wurtzite gallium monoarsenide(10-10) slab in P6<sub>3</sub>mc by r2SCAN meta-GGA → surface energy 0.61 J/m2; vs observed: GaAs (F-43m): surface energy = 0.73 J/m² (single crystal, (110) face, indentation bend fracture)
Zr<sub>2</sub>Fe<sub>12</sub>P<sub>7</sub>(10-10) slab in P-6 by PET-MAD, on structures that it relaxed and DFT didn't (remark: on the Fe2P side of (10−10), with the saddle 1.02 eV below the gas) → barrier to splitting gaseous H2 by a learned potential, which relaxed the structures 0.00 eV
Y<sub>7</sub>Mn<sub>8</sub>VTe<sub>8</sub>O<sub>48</sub> in P-1 by r²SCAN+U (remark: the magnetic order is undecided) → net moment 0.03 μB/atom
NaDyS2 in R-3m by DD-r²SCANH (remark: 4f levels left out) → excess of the least direct gap over the band gap by DD-r2SCANH 0.92 eV
AlGeTe<sub>3</sub> in P-31m by derived from a search for surface states (r²SCAN) → share of the crystal's semilocal gap that the face keeps 100 %
V<sub>2</sub>Sb in Pmmn by r2SCAN meta-GGA → density 7.03 g/cm³, energy above competing phases 46 meV/atom, cohesive energy 4.19 eV/atom, states at Fermi level 0.28 per eV per atom
Fe<sub>6</sub>CoGe in R-3m by r2SCAN meta-GGA → largest atomic moment 2.86 μB, magnetisation 2.12 T, size of the spin polarisation at Fermi level 22 %, lead of parallel spins over the best other order 161 meV per magnetic atom
NiZnGa<sub>4</sub> in I4/mcm by r2SCAN meta-GGA → calculated band gap 0.00 eV
dinickel silicide (Ni<sub>2</sub>Si) in Pnma, (210)-oriented surface by RPBE → adsorption energy of O by RPBE 0.01 eV, adsorption energy of CO by RPBE -1.16 eV, adsorption energy of O less that of CO by RPBE 1.17 eV
ordered W<sub>0.5</sub>Mo<sub>0.5</sub>(021) slab in Cmmm by DFT (PBEsol) → surface energy 3.79 J/m2
AuGeAs in C2 by r²SCAN+rVV10 → density 8.95 g/cm³, energy above competing phases 36 meV/atom, cohesive energy 3.72 eV/atom
Ir<sub>32</sub>In<sub>15</sub>B<sub>32</sub>P in C2/m by r2SCAN meta-GGA → volume 12.6 Å³/atom
Zr4FePt in I422 by r2SCAN meta-GGA → net moment 0.37 μB/atom
Sr<sub>3</sub>ZnSe<sub>4</sub> in P-43m by r²SCAN+rVV10 → calculated band gap 1.96 eV
Y<sub>5</sub>Pd<sub>2</sub>Te<sub>2</sub> in Cmce by r2SCAN meta-GGA → shear modulus 22 GPa, Young's modulus 60 GPa
AgZnGaTe<sub>3</sub> in C222<sub>1</sub> by r2SCAN meta-GGA → electronic permittivity by r2SCAN 9.25
α-sodium aluminum dioxide by r²SCAN+rVV10 → density 3.65 g/cm³, energy above competing phases 6 meV/atom, cohesive energy 5.48 eV/atom; vs observed: density = 3.61 g/cm³ (α-NaFeO2 type, high-pressure form, synthesised at 110 kbar and 900 C)
silicon(II) sulfide (SiS) in Cmcm by HSE06 hybrid DFT → calculated least direct gap 0.97 eV, density 1.96 g/cm³, energy above competing phases 91 meV/atom; vs observed: SiS (phase not stated): density = 1.85 g/cm³
Zr<sub>9</sub>O<sub>2</sub>N<sub>4</sub>(11-22) slab in P-3c1 by DFT (PBEsol) → work function 3.49 eV
chalcopyrite zinc tin diarsenide(100) slab in I-42d by r²SCAN+rVV10 → surface energy 0.84 J/m2
ScMnGe in Pnma by r2SCAN meta-GGA → energy of the cheapest swap of two unlike atoms 1.56 eV
Ca<sub>2</sub>InN in Cmcm, pH: 0 by a Pourbaix diagram (r²SCAN, with tabulated energies of ions and oxides) → driving force to decompose in water at pH 0 and 0 V 2.96 eV per atom, share of its atoms other than O and H that dissolve or leave as gas at pH 0 and 0 V 100 %, volume of the solids with oxygen that it turns into at pH 0 and 0 V, over its own 0.0
FeVAs2 in Pmc2_1 by r2SCAN meta-GGA → largest atomic moment 2.59 μB, magnetisation 0.00 T, size of the spin polarisation at Fermi level 0.00 %, lead of parallel spins over the best other order -38 meV per magnetic atom
Mo31SiS64 in P-6m2 by HSE06 hybrid DFT → calculated band gap with spin-orbit coupling 0.42 eV